Simulation summary

HgGaSbTe [No. 160] | HSE06+D3 | net magnetic moment μ: 0.00 μ_B/atom
KZnSb [No. 194] | r2SCAN+rVV10 | bulk modulus B0: 30 GPa
CuIn2AsS2 [No. 119] | r2SCAN+rVV10 | average volume per atom: 23.2 A^3/atom
BaMg2Si2O7 [No. 63] | r2SCAN+rVV10 | net magnetic moment μ: 0.00 μ_B/atom
sulvanite-type copper vanadium telluride [No. 215] | HSE06 | calculated electronic band gap: 1.15 eV
LaPd2Al3 [No. 191], (10-10) slab | RPA, on RPBE's structures | RPA adsorption energy of H: -0.57 eV
calcite-type ScBO3 [R-3c] | r²SCAN | bulk modulus B0: 176 GPa; vs experiment: bulk modulus 166 GPa (synchrotron powder XRD in a diamond anvil cell at room temperature)
Co3Be5 [No. 65], (100) slab, no spin | r²SCAN | specific surface energy: 2.95 J m-2
Be8Cd8Ge16BiP31 [No. 1], (11-2) slab | r²SCAN (remark: may be polar) | specific surface energy: 0.87 J m-2
C54 titanium digermanide, (001) slab | r2SCAN+rVV10 | specific surface energy: 1.88 J m-2
V2GaC MAX phase | r²SCAN | ρ: 6.48 g/cm^3 | E_compound − E_competing phases: -58 meV atom⁻¹ | cohesive energy: 5.54 eV/atom | electronic DOS g(EF): 0.58 per eV per atom; vs experiment: density 6.39 g/cm³ (theoretical density from lattice parameters)
L21 Co2MnSi | the study of a magnetic slab (r2SCAN) | m_surf − m_bulk for the most magnetic element: 0.53 μB
FeB-type zirconium monogermanide, (210) slab | r²SCAN (remark: on (210), next to Zr) | r2SCAN activation energy for dissociation of adsorbed H2: 0.67 eV | dissociative adsorption barrier of gas-phase H2 (r2SCAN): 0.333 eV | E_ads(dissociated H2, adjacent fragments, r2SCAN): 0.20 eV | DFT-r2SCAN transition-state energy for bond cleavage in H2: 0.33 eV
TiV2Mo3B4 [No. 38] | r²SCAN | bulk modulus B0: 285 GPa
gamma′-Cu3Al, (102) slab | r²SCAN | specific surface energy: 1.62 J m-2
Mg3TiNi2 [No. 227] | r²SCAN | shear modulus of elasticity: 53 GPa | Young's modulus of elasticity: 133 GPa
Ti8CN7 [No. 225], neutral N-site vacancy, N-rich | r²SCAN | defect formation enthalpy ΔHf: 2.59 eV
AuZn7Ge8As12P4 [No. 1] | r²SCAN | average volume per atom: 22.0 A^3/atom
Tl2MoI6 [R-3] | r2SCAN+rVV10 | average volume per atom: 37.6 A^3/atom
FeGa7Mo8O32 [No. 42] | r2SCAN+U | maximum local magnetic moment: 3.98 μB | μ_0M_s: 0.00 T | FM stabilisation energy against the most favourable competing order: -21 meV per magnetic atom
LaPd [No. 63] | r²SCAN | average volume per atom: 25.6 A^3/atom
Li4Fe3Ti3Nb2O16 [No. 1] | r²SCAN | net magnetic moment μ: 0.00 μ_B/atom
LaYS3 (lanthanum yttrium sulfide) [No. 11] | r²SCAN | shear modulus of elasticity: 37 GPa | Young's modulus of elasticity: 96 GPa
BaWTeO5F2 [No. 14], neutral Te-site vacancy, Te-rich | r2SCAN+rVV10 | defect formation enthalpy ΔHf: 5.90 eV